* KVO3 (#57): PBEsol formation energy -2.38 eV atom⁻¹ [experimental value: formation enthalpy = -1170 kJ/mol, or -2.425 eV/atom (orthorhombic)]
* B1 KI: r2SCAN formation energy -1.71 eV atom⁻¹ [experimental value: formation enthalpy = -327.9 kJ/mol, or -1.699 eV/atom (compiled standard enthalpy)]
* rhombohedral TiF3 (#167): r2SCAN formation energy -3.67 eV atom⁻¹ [experimental value: formation enthalpy = -343.1 kcal/mol (298 K)]
* TiAu2 (I4/mmm): r2SCAN formation energy -0.49 eV atom⁻¹
* rock-salt LaP (#225): r2SCANh formation energy -1.89 eV atom⁻¹ [experimental value: formation enthalpy = -72.2 kcal/mol (NaCl type)]
* BaNiF4 (#36): HSE06+D3 formation energy -3.29 eV atom⁻¹
* TmAu3 (#59): revTPSS formation energy -0.71 eV atom⁻¹
* BaV2O5(SeO3) (#62): LAK formation energy -2.37 eV atom⁻¹